Calculated properties

Within a hydrogen-like model (on r2SCAN+rVV10's band mass), an interstitial Al atom in Ag2CuPTe4 (I-4) (remark: a hydrogen-like estimate) is found to have a defect's donor level, below the conduction-band bottom of 0.02 eV and a defect's deepest level, from the nearer band edge of 0.02 eV.
The (0001) surface plane of indium tantalum niobium selenide (In$_{2}$Ta$_{2}$NbSe$_{6}$) (R32) was studied in r2SCAN (remark: on (0001), next to In), where its energy of H2's fragments side by side in r2SCAN equals 0.94 eV.
La$_{8}$Ge$_{5}$Bi (I$\bar{4}$) was studied in r2SCAN, where its bulk modulus equals 52 GPa.
Within r2SCAN+rVV10, Ca2Ga3Ge (P3m1) is found to have a density of 4.48 g/cm³, an energy above competing phases of 19 meV/atom, a cohesive energy of 3.53 eV/atom and a states at Fermi level of 0.24 per eV per atom.
Within optB86b-vdW, Ge7WF32 (R3m) is found to have an energy of formation of -2.37 eV per atom.
Ag$_{6}$(TeO$_{6}$)(O$_{2}$) (R$\bar{3}$) was studied in HSE06, where its calculated least direct gap equals 0.71 eV.
Within r2SCAN+rVV10, hexagonal close-packed lutetium is found to have a volume of 28.8 Å³ per atom. Measurements on it find a volume of 29.50 Å³/atom (diffraction).
Within r2SCAN, the ordered Cd$_{0.5}$Zn$_{0.5}$Se(112) surface (P$\bar{4}$m2) is found to have a surface energy of 0.38 J/m².
platinum silver germanide (Pt$_{9}$Ag$_{17}$Ge) (R3m) was studied in r2SCAN, where its density equals 13.71 g/cm³, its energy above competing phases equals 38 meV/atom, its cohesive energy equals 3.90 eV/atom and its states at Fermi level equals 0.34 per eV per atom.
Within r2SCAN, the (20-21) surface of LaMgPd (P-62m) is found to have a surface energy of 0.98 J/m².
Within r2SCAN, the pyrochlore Cd$_{2}$Ru$_{2}$O$_{7}$(110) surface is found to have an ionization potential of 5.88 eV.
the intermetallic TaPd$_{6}$Ag(112) surface (P4/mmm) was studied in r2SCAN, where its work function equals 4.86 eV.
Sr2BeP2 (Cmc21) was studied in r2SCAN, where its net moment equals 0.00 μB per atom.
Within r2SCAN, intermetallic Zr$_{4}$Co (I4/mmm) is found to have an energy of formation of -0.09 eV per atom.
potassium zinc arsenide (KZnAs) (P4/nmm) was studied in G0W0 from r2SCAN (with r2SCAN's spin-orbit coupling added), where its calculated least direct gap by G0W0 with spin-orbit coupling equals 0.98 eV and its calculated excess of the least direct gap over the band gap by G0W0 with spin-orbit coupling equals 0.07 eV.
Within r2SCAN, V11Cr4 (P42/mnm) is found to have an energy of formation of 0.09 eV per atom.
strontium aluminum germanide (Sr$_{3}$AlGe$_{2}$) (C2/m) (elements: metals) was studied in r2SCAN, where its energy of the cheapest swap of two unlike atoms equals 0.53 eV.
Sc$_{8}$RuSi$_{7}$O$_{28}$ (Cm) was studied in r2SCAN0, where its calculated band gap equals 4.06 eV.
the Bi$_{3}$TeS$_{6}$(10$\bar{3}$) surface (P$\bar{1}$) was studied in r2SCAN+rVV10 (remark: may be polar), where its surface energy equals 0.32 J/m².
ordered PbTe$_{0.5}$Se$_{0.5}$ (R$\bar{3}$m) was studied in a search for surface states (r2SCAN+rVV10), where its calculated reach of empty surface states into the gap equals 0.00 eV, its calculated reach of filled surface states into the gap equals 0.00 eV and its calculated part of the gap that surface states fill equals 0.00 eV.
Within r2SCAN+rVV10, calcium europium nitride (CaEuN$_{2}$) (C2/m) is found to have a density of 5.31 g/cm³, an energy above competing phases of 14 meV/atom, a cohesive energy of 4.59 eV/atom and a states at Fermi level of 0.16 per eV per atom.
Within r2SCAN+rVV10, Cs2ZnZrSe4 (Fddd) is found to have an energy of formation of -1.40 eV per atom.
H at infinite dilution in ε-tantalum nitride (P$\bar{6}$2m) was studied in r2SCAN, where its heat of solution of H on N's site equals 1.64 eV, its heat of solution of H on N's site at saturation equals 1.68 eV and its change of volume by one atom of H on N's site equals -0.8 Å³.
Within r2SCAN, vanadium silicide (V$_{2}$Si) (Pnma) is found to have a bulk modulus of 140 GPa.
The (311) surface of Heusler LiAg2Sn (Fm-3m) was studied in r2SCAN (remark: perhaps lowered by a distortion), where its surface energy equals 0.79 J/m².
Within derived from a search for surface states (r2SCAN), zircon-type scandium arsenate (I4$_{1}$/amd) is found to have a share of the crystal's semilocal gap that the face keeps of 90 %.
The (331) surface plane of thallium palladium oxide (TlPd$_{3}$O$_{4}$) (Fm$\bar{3}$m) was studied in r2SCAN (remark: may be polar), where its surface energy equals 1.32 J/m².
intermetallic Fe$_{8}$Ga (R$\bar{3}$) was studied in r2SCAN, where its shear modulus equals 77 GPa and its Young's modulus equals 199 GPa.
Within an estimate of Ce³⁺'s light (PBEsol ΔSCF and a learned potential's force constants, scaled to measurement), Sr3Al3N5 (P-1) is found to have an estimated energy of Ce³⁺'s 5d-4f emission of 2.04 eV.
Within r2SCAN, the ZnGa$_{4}$P$_{4}$S(11$\bar{2}$6) surface (R3m) (remark: may be polar) is found to have a surface energy of 1.14 J/m².
Within r2SCAN+rVV10, ScAu (Pm-3m) is found to have a volume of 19.1 Å³ per atom. As measured, it has a volume of 19.14 Å³/atom (diffraction).
Within r2SCAN, the cubic perovskite lanthanum aluminate(211) surface is found to have a surface energy of 1.63 J/m².